Simulation summary

| formula | space group | case | observed | functional | formation energy from the elements [eV/atom] |
|---|---|---|---|---|---|
| Co3O4 (cobalt(II,III) oxide) | No. 43 | - | Co3O4 (spinel, Fd-3m): formation enthalpy -216.3 kcal/mol, or -1.34 eV/atom (298 K) | r²SCAN+U | -1.07 |
| Zr5Ga4 | No. 193 | - | - | r2SCAN | -0.61 |
| Cu3Au2O6 | No. 5 | - | - | r2SCAN | -0.45 |
| AlP | P6cc | no spin | AlP (F-43m): formation enthalpy -160 kJ/mol, or -0.85 eV/atom | r2SCAN | -0.59 |
| Na5CuO2S | No. 123 | - | - | PBE | -1.12 |
| CsNaH2 | No. 64 | - | - | r2SCAN | -0.24 |
| MnTi2S6 | No. 164 | - | - | r²SCAN+rVV10 | -1.28 |
| FeNbI4F2 | No. 12 | - | - | r2SCAN | -1.33 |
| CeCo3P2 | P6/mmm | - | - | r2SCAN | -0.66 |
| Bi2GaTe3Cl3 | No. 147 | no spin | - | r²SCAN+rVV10 | -0.71 |
| AlCrN2 | No. 166 | - | - | r2SCAN | -1.16 |
| CaCoRu2Si2 | Cmmm | - | - | r2SCAN | -0.48 |
| BaCaCl4 | P21/c | - | - | r²SCAN+rVV10 | -2.88 |
| Sc3GeB | No. 221 | - | - | PBE | -0.53 |
| defect chalcopyrite HgGa2Se4 | I-4 | - | - | r2SCAN | -0.61 |
| ErRhGe | No. 62 | - | - | r2SCAN | -1.08 |
| Ba3Lu2WO9 | No. 164 | - | - | r²SCANh | -3.29 |
| CoTiO3 (cobalt titanate) | No. 148 | - | formation enthalpy -1208 kJ/mol (298 K, Kubaschewski's thermochemical tables) | PBE | -2.08 |
| LaCoPO (lanthanum cobalt oxyphosphide) | No. 129 | - | - | r2SCAN | -2.09 |
| HgFe2Se4 | No. 7 | - | - | r²SCAN+rVV10 | -0.29 |
| CoTaO4 | No. 12 | - | - | r²SCAN+U | -2.31 |
| RbCr2F6 | C2 | - | - | r²SCAN+U | -2.92 |
| YWC2 | No. 194 | - | - | r2SCAN | -0.25 |
| Fr2FeF7 | No. 139 | - | - | r²SCAN+U | -2.34 |